formula & symmetry & case & measured & method & result \\
\hline
NiAl & Amm2 & started as Amm2 & - & DFT-PBE & density of states within about 0.2 eV of the Fermi level 0.499 states/eV per atom \\
TiO2 & P6222 & -1.5% biaxial strain in the (11-20) plane & unstrained TiO2 (P42/mnm): volume = 10.41 Å³/atom (diffraction) & GFN1-xTB (tight binding) & volume 16.8 Å³ per atom \\
AlAg & #221 & - & - & DFT (r2SCAN) & density 6.857 g/cm³; mean distance to the nearest neighbour 2.768 Å; lattice constant a 3.196 Å; mean distance from the Ag site to its 8 nearest neighbours 2.768 Å \\
BiSb$_7$Te$_{12}$ & #160 & +2% isotropic strain within the (0001) plane & - & PET-OMAD-S+D3(BJ) (machine-learned potential) & energy relative to the unstrained cell 3.246 meV/atom; mean in-plane stress, positive in tension 0.782 GPa \\